Computed values

When Mg3P2O8 (Cmce, no. 64) (+1% biaxial strain in the (001) plane) is calculated with DFT (PBEsol), the volume is 10 Å³ per atom. Measurements on unstrained Mg3P2O8 (P21/c) find a volume of 12.24 Å³/atom (296 K, diffraction).
We ran MACE-MPA-0 (machine-learned potential) on ScNb4 (C2/m, no. 12) and found that its volume is 19 Å³ per atom.
When InAl5P2As4 (Cm, no. 8) is calculated with r²SCAN-L, the volume is 23 Å³ per atom.
When Hf3Pb3C4Ge2 (Pmm2, no. 25) is calculated with DFT (PBEsol), the volume is 20 Å³ per atom.
When Sc8Ge4O (R-3m) (at 5 GPa) is calculated with DFT (PBEsol), the volume is 18 Å³ per atom.
We ran hybrid DFT (HSE06) on LaAuSe2 (Pc, no. 7) and found that its volume is 32 Å³ per atom.
We ran PET-OMat-S (machine-learned potential) on Mg2PbSnTe4 (P2/m, no. 10) and found that its volume is 30 Å³ per atom.
When C8H26B2N4 (P-1) is calculated with r²SCAN+rVV10, the volume is 7 Å³ per atom.
We ran DFT (r2SCAN) on Mg2TaN3 (C2/c, no. 15) and found that its volume is 12 Å³ per atom.
We ran DFT (r2SCAN) on NaRuS3 (R-3, no. 148) and found that its volume is 21 Å³ per atom.
We ran MACE-MPA-0 (machine-learned potential) on MgZn4S3Se2 (R3m) and found that its volume is 22 Å³ per atom.
When Cs2TaCl4I2 (I4/mmm, no. 139) is calculated with PET-MAD-S 1.6 (machine-learned potential), the volume is 35 Å³ per atom.
When AuGaP2Se6 (P-31c) is calculated with r²SCAN+D3(BJ), the volume is 23 Å³ per atom.
When platinum monogermanide (PtGe) (P-6m2, no. 187) is calculated with WC (remark: doubtful: it relaxed to a cell whose proportions differ from the given one's by over 8%), the volume is 17 Å³ per atom. Experiment gives PtGe (Pnma) a volume of 16.14 Å³/atom (diffraction).
We ran PET-OMAD-S+D3(BJ) (machine-learned potential) on Sr3Ga2As4 (C2/c, no. 15) (-1.6% biaxial strain in the (100) plane) and found that its volume is 25 Å³ per atom.
We ran MEAM (force field) on CoV (Pm-3m, no. 221) and found that its volume is 11 Å³ per atom.
When Sc5RhPt4 (P4/mmm, no. 123) is calculated with PET-OMAD-S (machine-learned potential), the volume is 17 Å³ per atom.
We ran Hartree-Fock on silver bifluoride (AgHF2) (P6_3/mmc, no. 194) and found that its volume is 16 Å³ per atom.
We ran DFT (PBEsol) on ordered GaSb0.5As0.5 (P-6m2, no. 187) and found that its volume is 21 Å³ per atom.
When YIG garnet is calculated with DFT (PBEsol) (remark: doubtful), the volume is 11 Å³ per atom. In the lab, it shows a volume of 11.85 Å³/atom (diffraction).
When In4Al3Sb7 (R3m) (+1.5% biaxial strain in the (0001) plane) is calculated with hybrid DFT (HSE06), the volume is 33 Å³ per atom.
When Cu4BeZnGe2Se6Te2 (Pm, no. 6) (+1.6% biaxial strain in the (001) plane) is calculated with PET-OMat-S (machine-learned potential), the volume is 23 Å³ per atom.
We ran HSEsol on Mn3IrRhSe8 (Cm) (at 4 GPa) (remark: not the ground state; doubtful: this method may have relaxed the cell to another structure than the given one) and found that its volume is 20 Å³ per atom.
We ran CHGNet 0.3.0 (machine-learned potential) on Cs3Rb2CuBiSb (R3m, no. 160) (at 2 GPa) and found that its volume is 37 Å³ per atom.
When Rh5RuAl6 (Cmmm, no. 65) is calculated with WC, the volume is 13 Å³ per atom.
We ran rev-vdW-DF2 on TiMo3Se6Te2 (Imm2) (at 4 GPa) and found that its volume is 20 Å³ per atom.
We ran DFT (PBEsol) on CoAu2CuBi2 (C2/m) and found that its volume is 19 Å³ per atom.
We ran MACE-MPA-0 (machine-learned potential) on Ba2CuFeO3S (P4/nmm) (-3.6% biaxial strain in the (100) plane) and found that its volume is 16 Å³ per atom.
When USb2 (P4/nmm) is calculated with DFT (r2SCAN) (remark: not the ground state), the volume is 28 Å³ per atom. Experiment gives USb2 (P4/nmm) a volume of 26.59 Å³/atom (diffraction).
When ordered Cd0.75Hg0.25Se (Pm, no. 6) (-1.2% biaxial strain in the (100) plane) is calculated with PET-MAD-S 1.6 (machine-learned potential), the volume is 29 Å³ per atom.
We ran N12 on In4BNP4 (R3m, no. 160) (-3.6% uniaxial strain along [0001]) and found that its volume is 20 Å³ per atom.
We ran r²SCAN+rVV10 on ordered Sr2Zn0.5Cd0.5Si2OS6 (P-4, no. 81) and found that its volume is 23 Å³ per atom.